With RPBE, we obtain for Co2CaAs2 in I4/mmm an electronic DOS in a window of about ±0.4 eV centered on the Fermi energy of 0.626 states/eV per atom, a spin polarization near the Fermi level of 6.76 % and a max. atomic spin moment m_s of 0.687 μB. In experiments on it, the ordered moment is 0.37 μB (for Co, 10 K, saturation magnetisation).
With LDA, we obtain for a carbon atom occupying a nitrogen lattice site (C_N) (next to 4 Hf and 2 Zr) in Zr2HfN3 in I4/mmm (16.7% C doping) an electronic DOS in a window of about ±0.4 eV centered on the Fermi energy of 0.293 states/eV per atom.
Calculations on a neutral C vacancy (3-fold site) in GeSi3C3Sn in Pmm2 (32-atom cell) with PBE+D3(BJ) yield an electronic DOS in a window of about ±0.4 eV centered on the Fermi energy of 0.170 states/eV per atom.
Calculations on Ti3Ge2Si4 in C222 with GGA-PBEsol yield an electronic DOS in a window of about ±0.4 eV centered on the Fermi energy of 0.441 states/eV per atom.
With LAK, we obtain for antiperovskite SnSc3C an electronic DOS in a window of about ±0.4 eV centered on the Fermi energy of 0.403 states/eV per atom.
Calculations on CdGeP2 in R3m with GGA-PBEsol yield an electronic DOS in a window of about ±0.4 eV centered on the Fermi energy of 0.270 states/eV per atom.
Calculations on Pt2PdNiSi4 in Pm with RPBE yield an electronic DOS in a window of about ±0.4 eV centered on the Fermi energy of 0.292 states/eV per atom.
With optB86b-vdW, we obtain for PdSeS in P213 an electronic DOS in a window of about ±0.4 eV centered on the Fermi energy of 0.562 states/eV per atom.
With GGA-PBEsol, we obtain for a neutral vacancy on the copper sublattice (V_Cu) in CuO in P4_2/mmc (supercell size: 32 atoms) an electronic DOS in a window of about ±0.4 eV centered on the Fermi energy of 0.532 states/eV per atom.
With PBE+D3(BJ), we obtain for MoTaS2Se2 in P3m1 (remark: doubtful) an electronic DOS in a window of about ±0.4 eV centered on the Fermi energy of 0.356 states/eV per atom.
Calculations on an arsenic atom occupying a silicon lattice site (As_Si) (next to 4 Co) in NiCo3Si8 in Pmmm (1-in-16 replacement) with GGA-PBE yield an electronic DOS in a window of about ±0.4 eV centered on the Fermi energy of 0.265 states/eV per atom.
Calculations on SnTa3S6 in P6_3/mcm with GGA-PBEsol yield an electronic DOS in a window of about ±0.4 eV centered on the Fermi energy of 0.260 states/eV per atom.
Calculations on RuSi2 in Fm-3m with r²SCAN yield an electronic DOS in a window of about ±0.4 eV centered on the Fermi energy of 0.601 states/eV per atom.
Calculations on HgKSb in P-6m2 with r²SCAN (remark: doubtful) yield an electronic DOS in a window of about ±0.4 eV centered on the Fermi energy of 0.064 states/eV per atom.
With GGA-PBE, we obtain for a mercury atom occupying an aluminum lattice site (Hg_Al) (next to 8 Al, 1 Nb, 1 Ti and 2 W) in Al12W2NbTi in Fmmm (1-in-24 replacement) (remark: doubtful: the average over energy may be far from the value at the Fermi level itself, and can even change the other way) an electronic DOS in a window of about ±0.4 eV centered on the Fermi energy of 0.304 states/eV per atom.
Calculations on Pt with LDA yield an electronic DOS in a window of about ±0.4 eV centered on the Fermi energy of 1.480 states/eV per atom.
With r²SCAN, we obtain for a silver atom occupying a ruthenium lattice site (Ag_Ru) (site 1 of 2) in Ru6MoW in P-6m2 (5.56% Ag doping) an electronic DOS in a window of about ±0.4 eV centered on the Fermi energy of 0.855 states/eV per atom.
Calculations on a tin atom occupying an aluminum lattice site (Sn_Al) (next to 8 Al and 4 Mo) in Al6MoNb in P4/mmm (1-in-24 replacement) with r²SCAN yield an electronic DOS in a window of about ±0.4 eV centered on the Fermi energy of 0.356 states/eV per atom.
With GGA-PBEsol, we obtain for a 2D sheet of NbS2 (remark: doubtful) an electronic DOS in a window of about ±0.4 eV centered on the Fermi energy of 0.659 states/eV per atom.
Calculations on a molybdenum atom occupying a tungsten lattice site (Mo_W) (site 2 of 2) in W3TaSi8 in P4/mmm (1-in-6 replacement) with r²SCAN yield an electronic DOS in a window of about ±0.4 eV centered on the Fermi energy of 0.212 states/eV per atom.
Calculations on a neutral As-on-In antisite in Mo6InAs in Pm-3 (32-atom cell) with GGA-PBEsol yield an electronic DOS in a window of about ±0.4 eV centered on the Fermi energy of 0.555 states/eV per atom.
Calculations on CoRuSi2Sb2 in R3m with r²SCAN yield an electronic DOS in a window of about ±0.4 eV centered on the Fermi energy of 0.332 states/eV per atom.
Calculations on Ta2NbC3 in P-3m1 with GGA-PBE yield an electronic DOS in a window of about ±0.4 eV centered on the Fermi energy of 0.314 states/eV per atom.
With GGA-PBEsol, we obtain for an aluminum atom occupying a silicon lattice site (Al_Si) (next to 4 C) in SiC in Pmma (1-in-16 replacement) an electronic DOS in a window of about ±0.4 eV centered on the Fermi energy of 0.106 states/eV per atom.